formula  symmetry  case  functional  calculated energy gap [eV]  experiment
SrCF  C2/m  -  HSE06 hybrid DFT  5.03  -
RuLiF6  P312  -1.2% (0001) biaxial strain  HSE06 hybrid DFT  3.52  -
KCsH2S2  Pm  -2% (100) biaxial strain  GW (G0W0 from HSE06)  5.80  -
BiKSe2  R3m  external pressure of 3 GPa  TASK  2.17  BiKSe2 (R-3m) at ambient pressure: band gap = 1.09 eV (powder, diffuse reflectance)
Ge2SSe3  Cm  -2.4% biaxial strain in the (001) plane  QSGW  2.92  -
Zn5MgS4Se2  P3m1  -2% (0001) biaxial strain  DD-PBE0  2.95  -
Ni4PtMn  Cmmm  -  HSE06 hybrid DFT  0.00  -
ordered Mg0.5Zn0.5O  P4/mmm  (3+3) SL  HSE06 hybrid DFT  3.62  Mg0.5Zn0.5O (alloy): band gap = 4.5 eV (film)
Cd4HgSTe4  R3m  -  DFT (PBEsol)  0.00  -
β-gallium sesquioxide  C2/m  +1.5% (010) biaxial strain  HSE06 hybrid DFT  3.97  unstrained Ga2O3 (β, C2/m): band gap = 4.7 eV (approximate)
bismuth sulphide  C2/m  -  TM  0.82  Bi2S3 (Pnma): band gap = 1.3 eV (direct)
AlGa2Y2As5  R3m  -  LC-ωPBE  5.67  -
trilithium niobate  I4/mmm  external pressure of 1.5 GPa  GW (G0W0 from PBEsol)  2.83  -
CdHgZn6Se8  P3m1  -  r2SCAN meta-GGA  0.76  -
Sn2Ti  I4/mmm  -  HSE06 hybrid DFT  0.00  -
CdZnGe  Cmcm  -  DFT (PBEsol)  0.00  -
Ga2InP2As  I-4m2  -  DFT-LDA  0.53  -
Zn2AgCuRb2Se4  C2/m  uniaxial ε_[100] = -2.4%, ε⊥ = 0  DFT-LDA  1.48  -
Ca3GeO  Imma  +2.25% biaxial strain in the (001) plane, other dimensions held  HSE06 hybrid DFT  0.63  unstrained Ca3GeO (Imma): band gap = 0.8 eV (powder, diffuse reflectance)
ordered Cd0.5Zn0.5S  P-4m2  [001] axis strained uniaxially by -0.8%  GLLB-SC  2.74  -
Hf3Sr2S8  C2/m  -  DD-r2SCANH  3.08  -
Ba3BSbO3  P6_3/mmc  constrained to the Sr3BSbO3 lattice  mBJ  1.89  -
AlScPAs  R3m  -  sX-LDA  1.27  -
ZnO  P63mc  +1% biaxial strain in the (11-20) plane  evGW0@r2SCAN  2.54  unstrained ZnO (wurtzite, P63mc): band gap = 3.4 eV (300 K)